First-principles data

Ba3Mg7Sn4 in C2/m, #12 was studied in r2SCAN, where its E_form equals -0.46 eV atom⁻¹.
Within r2SCAN, Pd9InSb2 in P4/mmm is found to have an E_form of -0.43 eV atom⁻¹.
SrAg2P4O12 in P4/nbm, #125 was studied in r2SCAN, where its E_form equals -2.20 eV atom⁻¹.
Within r2SCAN, PdF3 in Pnma, #62 is found to have an E_form of -1.46 eV atom⁻¹. In the lab, PdF3 (R-3) shows a formation enthalpy of -482 kJ/mol.